First-principles data

Mn2PCl in P-6m2, #187 by PBE+rVV10L -> maximum local spin moment 3.683 μB
Sc2Ge2Te5 in P-3m1, #164, P-3m1 order with 0% unlike pairs by LDA -> calculated bandgap energy 0.0 eV
NiS in R-3m by PBE -> DOS within ~0.4 eV of E_F 0.674 states/eV per atom, maximum local spin moment 0.358 μB [measured: NiS (nickel arsenide structure, P63/mmc): ordered moment 1.7 μB (for Ni, low-temperature antiferromagnetic phase)]
SnTiN2Cl2 in Pmm2, #25 by LDA -> atomic volume 17 Å^3/atom
scandium oxide (Sc2O3) in Fdd2, #43 by r2SCAN+D3(BJ)-ATM -> atomic volume 11 Å^3/atom [measured: Sc2O3 (Ia-3): volume 11.89 Å³/atom (296 K, diffraction)]
Zn3CdTe4 in P-43m, #215 by Stillinger-Weber (force field) -> longitudinal wave velocity of the polycrystalline aggregate 3.793 km/s, v_t (polycrystal) 1.944 km/s, Debye characteristic temperature from elastic data 209.4 K
Ta4Co7Cu in C2/m, #12 by MACE-MPA-0 (machine-learned potential) -> atomic volume 13 Å^3/atom
LaAsO4 in I41/amd by GW (G0W0@PBE) -> calculated bandgap energy 6.5 eV
ZnBi5 in P-62m, #189, at 6 GPa by optB88-vdW (remark: doubtful) -> DOS within ~0.2 eV of E_F 0.519 states/eV per atom
silica (SiO2) in P6222, #180, -3.6% uniaxial strain along [1-100], other dimensions held by Vashishta (force field) -> strain energy 4.686 meV/atom, uniaxial normal stress (compression negative) -3.119 GPa
InGa2AlS6 in R3, #146 by LDA (remark: doubtful: it includes the strain energy of another functional's geometry) -> formation enthalpy -0.8 eV per atom
ilmenite cadmium titanate by HSE06 -> calculated bandgap energy 4.7 eV [measured: CdTiO3 (R-3): band gap 4.0 eV (film, 151.04 nm, UV-Vis transmission)]